{"formula": "NbC", "sg": "F-43m", "case": "(110) surface, 10.2 Å film", "xc": "DFT (LDA)", "theoretical VBM–CBM gap [eV]": 0.00, "measured": "bulk NbC (Fm-3m): band gap 0 eV (a metal, no gap)"}
{"formula": "cubic TiPtSi", "sg": "F4̄3m", "case": "(110) surface, 10.4 Å thin film", "xc": "HSEsol", "remark": "doubtful: the step to a band edge, which was taken from another method's bands, may not hold here", "theoretical VBM–CBM gap [eV]": 0.53}
{"formula": "Mg4SSeTe2", "sg": "Pm", "xc": "AM05", "theoretical VBM–CBM gap [eV]": 2.20}
{"formula": "orthorhombic ordered In₀.₅Ga₀.₅As", "sg": "Pmn2₁", "xc": "DFT-PBE", "theoretical VBM–CBM gap [eV]": 0.00, "measured": "In0.5Ga0.5As (alloy): band gap 0.8 eV (polycrystal, 100 K, direct, n = 5e16 to 2.5e18 cm-3, photoconductivity)"}
{"formula": "orthorhombic TiNbO₄", "sg": "Cmmm", "case": "(010) surface, 6.8 Å thin film", "xc": "PBE+U", "theoretical VBM–CBM gap [eV]": 0.00}
{"formula": "cubic aluminum nitride", "sg": "F4̄3m", "xc": "hybrid DFT (HSE06)", "theoretical VBM–CBM gap [eV]": 4.57, "measured": "band gap 5.34 eV (zincblende)"}
{"formula": "GaTeCl", "sg": "Pnnm", "case": "sheet, 3 layers", "xc": "DFT (LDA)", "theoretical VBM–CBM gap [eV]": 2.26}
{"formula": "tetragonal lutetium nickel borocarbide", "sg": "I4/mmm", "case": "(100) surface, 7.0 Å thin film", "xc": "DFT-PBE", "theoretical VBM–CBM gap [eV]": 0.00, "measured": "bulk LuNi2B2C (I4/mmm): band gap 0 eV (a metal, no gap)"}
{"formula": "Ga4AlP5", "sg": "Imm2", "xc": "DFT-PBE", "theoretical VBM–CBM gap [eV]": 1.63}
{"formula": "beta-Ge3N4", "sg": "P63/m", "case": "(0001) surface, 7.7 Å film", "xc": "HSE06@PBE", "theoretical VBM–CBM gap [eV]": 2.05}
{"formula": "rhombohedral chromium(III) bromide", "case": "ultrathin sheet, number of layers: 1", "xc": "HSEsol", "theoretical VBM–CBM gap [eV]": 3.02, "measured": "bulk CrBr3 (R-3): optical gap 1.68 eV (4.2 K, optical absorption)"}
{"formula": "trigonal MoSSe", "sg": "P3̄m1", "case": "ultrathin sheet, number of layers: 1", "xc": "SCAN", "theoretical VBM–CBM gap [eV]": 1.76, "measured": "MoSSe (P3m1): optical gap 1.68 eV (film, 1 layer, photoluminescence)"}